With r2SCAN+rVV10, we obtain for N replacing O (N(O)) (next to 4 Mg and 2 Ni) in orthorhombic NiMgO₂ (Pmmm) (1/24 substitution) a net spin moment of the cell of 1 μB and a largest spin moment on one atom of 1.665 μB. With DFT (LDA), we obtain for monoclinic NiPt₂Fe (C2/m) a density of states within about 0.4 eV of the Fermi level of 1.036 states/eV per atom, a spin polarisation near the Fermi level of -51.45 % and a largest spin moment on one atom of 3.161 μB. Calculations on orthorhombic Al₂GaAuLa (Imm2) with PET-OMat-S (machine-learned potential) (remark: without LO-TO splitting) yield a highest zone-center phonon frequency of 323 cm⁻¹. With hybrid DFT (HSE06), we obtain for Se replacing S (Se(S)) in orthorhombic CuAgS (Cmcm) (1/8 substitution) a calculated widest gap near the Fermi level of 1.066 eV and a calculated gap between filled and empty levels of 1.066 eV. Experiment gives undoped CuAgS (room-temperature orthorhombic (beta), Cmc21) a band gap of 0.9 eV (optical diffuse reflectance). With MS0, we obtain for a (0001)-oriented hexagonal MoGe₂ surface (P6₂22) (film thickness 9.0 Å) (remark: doubtful: it includes the strain energy of another functional's geometry) a surface energy of 1.65 J/m². Calculations on monoclinic ordered Hf₀.₅Zr₀.₂₅Ti₀.₂₅Se₂ (P2/m) with rVV10 (remark: doubtful: the gap is so narrow that the bands may be crossed or inverted) yield a calculated band gap of 0.05 eV. With hybrid DFT (HSE06), we obtain for the neutral Fe self-interstitial (Feᵢ) in cubic FeNaFr₂Cl₆ (Fm3̄m) (periodic cell with 30 atoms) a calculated gap between filled and empty levels of 0.000 eV, a net spin moment of the cell of 17 μB and a largest spin moment on one atom of 3.974 μB. Calculations on Ge substituting for As in In3AsSSe2 (Pmn21) (1 in 4) with SCAN+rVV10 (remark: doubtful: it includes the strain energy of another functional's geometry) yield a substitution energy of 1.22 eV. Calculations on a neutral Ti-on-Sc antisite (Ti(Sc)) in tetragonal Al₄Ti₂Sc (I4/mmm) (periodic cell with 28 atoms) with hybrid DFT (HSE06) yield a density of states within about 0.4 eV of the Fermi level of 0.619 states/eV per atom. Calculations on the (100) surface of Pd5Se (C2/m) (11.5 Å film) with DFT (LDA) (remark: doubtful: it includes the strain energy of another functional's geometry) yield a surface energy of 1.71 J/m². With RPA@r2SCAN, we obtain for orthorhombic ordered Ba₀.₅Sr₀.₅O₂ (Pmmm) an energy of mixing from SrO2 and BaO2 in the Immm structure of 34.15 meV/atom. With DFT (r2SCAN), we obtain for a neutral Sb-on-Bi antisite (Sb(Bi)) in tetragonal Bi₂Ca₄Sb (I4̄2d) (periodic cell with 28 atoms) a mean outward shift of the defect site's first shell of neighbours of -0.043 Å and a largest shift of a host atom of 0.053 Å.